DFT results

Al₂W₃Ni intermetallic (space group C2, monoclinic), at p = 8 GPa
functional: r2SCAN
density of states N(E) averaged over approximately EF ± 0.2 eV: 0.695 states/eV per atom

LaBi (space group P4/mmm), at 6 GPa
functional: HSE06
density of states N(E) averaged over approximately EF ± 0.2 eV: 0.426 states/eV per atom

ScTiCu (space group Cmmm)
functional: HSE06
density of states N(E) averaged over approximately EF ± 0.2 eV: 0.583 states/eV per atom
electron spin polarization in an energy window around EF: -33.76 %
largest local magnetic moment (spin contribution): 0.672 μ_B

Ti₂Co₃NiSi₄ (titanium cobalt nickel silicide) (space group C222, orthorhombic)
functional: WC
density of states N(E) averaged over approximately EF ± 0.2 eV: 0.661 states/eV per atom

CdSc₂Zr intermetallic (space group P4/mmm, tetragonal), +1.5% equibiaxial strain in (001)
functional: N12
density of states N(E) averaged over approximately EF ± 0.2 eV: 1.085 states/eV per atom
average Fermi velocity: 2.172 10⁵ m/s
average in-plane stress (σxx + σyy)/2 (tensile > 0): 1.082 GPa

In₂BiSb (indium bismuth antimonide) (space group P2₁/m, monoclinic), +1.5% equibiaxial strain in (100)
functional: PBEsol
density of states N(E) averaged over approximately EF ± 0.2 eV: 0.373 states/eV per atom
average in-plane stress (σxx + σyy)/2 (tensile > 0): 0.638 GPa

Mn₃Sn intermetallic (space group P6₃/mmc, hexagonal), at p = 6 GPa
functional: HSE06
density of states N(E) averaged over approximately EF ± 0.2 eV: 0.378 states/eV per atom
electron spin polarization in an energy window around EF: -29.97 %
largest local magnetic moment (spin contribution): 3.514 μ_B
expt.: Mn3Sn (P63/mmc) at ambient pressure: ordered moment = 3 μB (for Mn, by neutron diffraction)

MnBi₂FeO₆ (manganese bismuth iron oxide) (space group R3̄, rhombohedral)
functional: LDA
density of states N(E) averaged over approximately EF ± 0.2 eV: 0.441 states/eV per atom
electron spin polarization in an energy window around EF: -99.76 %
largest local magnetic moment (spin contribution): 3.491 μ_B

Sr₃Zn₂Sn₂ intermetallic (space group Immm, orthorhombic), +3% equibiaxial strain in (001)
functional: BEEF-vdW
density of states N(E) averaged over approximately EF ± 0.2 eV: 0.415 states/eV per atom
E(ε) − E(0): 10.85 meV per atom
average in-plane stress (σxx + σyy)/2 (tensile > 0): 1.818 GPa

Ta₆NiAs₂ (tantalum nickel arsenide) (space group P6̄2m, hexagonal)
functional: HISS
density of states N(E) averaged over approximately EF ± 0.2 eV: 0.549 states/eV per atom

Ba₂MgCd₄Al₃ intermetallic (space group P4̄m2, tetragonal)
functional: PBEsol+D3(BJ)
density of states N(E) averaged over approximately EF ± 0.2 eV: 0.607 states/eV per atom

Hf₂BiAs (hafnium bismuth arsenide) (space group R3̄m, rhombohedral)
functional: LDA
density of states N(E) averaged over approximately EF ± 0.2 eV: 0.409 states/eV per atom
average Fermi velocity: 4.149 10⁵ m/s